DFT results

formula	space group	system	measured	method	remark	result
V2CAs	P63/mmc, no. 194	-	-	LAK	-	total magnetic moment per atom 0.00 μ_B/atom
GdCd4O(BO3)3	Cm, no. 8	-	-	revPBE+D3	-	formation enthalpy -1.96 eV atom⁻¹
Ag	Fm-3m	-	volume 17.05 Å³/atom (293 K, diffraction)	rVV10	-	volume per atom 18.1 Å³/atom
Cs2Hg6S7	P42nm	-	volume 27.62 Å³/atom (215 K, diffraction)	optB88-vdW	-	volume per atom 28.3 Å³/atom
rock-salt KCl	Fm-3m	-	formation enthalpy -436 kJ/mol (standard enthalpy)	BEEF-vdW	-	formation enthalpy -2.15 eV atom⁻¹
ilmenite-type sodium metabismuthate	-	-	-	B3LYP	-	calculated direct gap E_g^dir 2.90 eV
rock-salt burnt lime	-	-	a = 4.811 Å (cubic, powder, phase in biochar gasified at 700 C, XRD Rietveld refinement)	LDA	-	unit-cell edge length a 4.708 angstrom
barium magnesium tetrafluoride	Cmc21, no. 36	-	volume 14.43 Å³/atom (10 K, diffraction)	revPBE	-	volume per atom 15.9 Å³/atom
NaBa4Sb3O12	Im-3m, no. 229	-	-	r2SCAN+D4	-	formation enthalpy -2.42 eV atom⁻¹
zinc-blende indium monophosphide	-	-	volume 25.27 Å³/atom (diffraction)	rVV10	-	volume per atom 26.7 Å³/atom
potassium sodium tin selenide (K3NaSn3Se8)	P4/nbm, no. 125	geometry from r2SCAN plus rVV10 nonlocal correlation	K3NaSn3Se8 (tetragonal): band gap 2.2 eV	G0W0 from PBE	-	calculated E_gap 2.68 eV
sodium β-alumina	P63/mmc, no. 194	-	Young's modulus 210 GPa (beta alumina, ceramic, nominal composition), Poisson's ratio 0.25 (β-Al2O3), C11 351 GPa (beta alumina, single crystal, optical interferometry), C12 136 GPa (beta alumina, single crystal, optical interferometry)	revPBE	-	aggregate shear modulus 67.9 GPa; polycrystalline elastic modulus E 176 GPa; effective isotropic Poisson ratio 0.297; elastic stiffness constant C11 301 GPa; elastic stiffness constant C12 120 GPa; elastic stiffness constant C13 59.5 GPa
UB4	P4/mbm	-	-	vdW-DF-cx	-	local spin moment on U 0.00 Bohr magnetons
CdI2-type cobaltous bromide	-	-	CoBr2 (P-3m1): band gap 3.0 eV (film, 1 layer, scanning tunnelling spectroscopy)	HSE06	-	calculated direct gap E_g^dir 3.59 eV
α-lithium metaborate	-	-	volume 9.26 Å³/atom (diffraction)	RPBE	-	volume per atom 10.4 Å³/atom
Ti2GeC MAX phase	P63/mmc, no. 194	-	-	revPBE+D3	-	aggregate shear modulus 126 GPa; polycrystalline elastic modulus E 306 GPa; effective isotropic Poisson ratio 0.211; elastic stiffness constant C11 323 GPa; elastic stiffness constant C12 85.7 GPa; elastic stiffness constant C13 110 GPa
kesterite Cu2ZnGeS4	I-4	-	a = 5.342, c = 10.51 Å (X-ray diffraction)	r²SCAN	-	unit-cell edge length a 5.308 angstrom; c-axis length 10.526 angstrom
layered perovskite SRO214	I4/mmm, no. 139	-	Debye temperature 417 K (polycrystal, calorimetric, low-temperature limit, fit 4-12 K, relaxation calorimetry)	PBE0	-	T_D 504 K
manganese thiophosphate	C2/m, no. 12	-	ordered moment 4.43 μB (monoclinic layered, antiferromagnetic, for Mn, neutron powder diffraction)	B3LYP	it relaxed far from the starting structure	local spin moment on Mn 4.46 Bohr magnetons
rutile-type ruthenia	-	-	-	SCAN	-	local spin moment on Ru 0.79 Bohr magnetons
wurtzite aluminium nitride	-	-	C33 395 GPa (hexagonal, single crystal, 298 K), C44 118 GPa, C66 131 GPa (single crystal, ultrasonic pulse-echo)	r2SCAN+D3	-	elastic stiffness constant C33 386 GPa; elastic stiffness constant C44 124 GPa; elastic stiffness constant C66 135 GPa
palladosilicide (dipalladium silicide)	-	-	a = 6.528, c = 3.437 Å (Fe2P type)	MS2	-	unit-cell edge length a 6.463 angstrom; c-axis length 3.455 angstrom
Ce-Ni compound Ce7Ni3	P63mc, no. 186	-	-	rev-vdW-DF2	-	volume per atom 22.9 Å³/atom
trirutile zinc tantalate	-	-	ZnTa2O6 (Pbcn): band gap 4.36 eV	r2SCAN0	-	calculated E_gap 5.64 eV
triiron aluminide	Fm-3m, no. 225	-	-	r2SCAN+rVV10	-	volume per atom 12.0 Å³/atom
hambergite (Be2(BO3)(OH))	-	-	-	HSE06+D3	-	ε_s 4.6
η-TiNi3	P63/mmc, no. 194	-	-	BEEF-vdW	-	elastic stiffness constant C33 348 GPa; elastic stiffness constant C44 80.4 GPa; elastic stiffness constant C66 98.1 GPa
alpha-Zn3P2	P42/nmc	-	a = 8.1, c = 11.45 Å (tetragonal)	PBE0	-	unit-cell edge length a 8.087 angstrom; c-axis length 11.397 angstrom
Ir3Ge7-type trimolybdenum heptaantimonide	-	-	-	RPBE	-	formation enthalpy 0.03 eV atom⁻¹
strontium dioxide	I4/mmm, no. 139	-	formation enthalpy -633.6 kJ/mol (298 K, Kubaschewski thermochemical tables)	PBE	-	formation enthalpy -1.87 eV atom⁻¹
C15 TaV2	Fd-3m	-	a = 7.16 Å (diffraction)	vdW-DF3-opt2	-	unit-cell edge length a 7.078 angstrom
euclase (BeAlSiO4(OH))	-	-	-	revPBE	-	aggregate shear modulus 88.0 GPa; polycrystalline elastic modulus E 218 GPa; effective isotropic Poisson ratio 0.236; elastic stiffness constant C11 253 GPa; elastic stiffness constant C12 73.4 GPa; elastic stiffness constant C13 90.3 GPa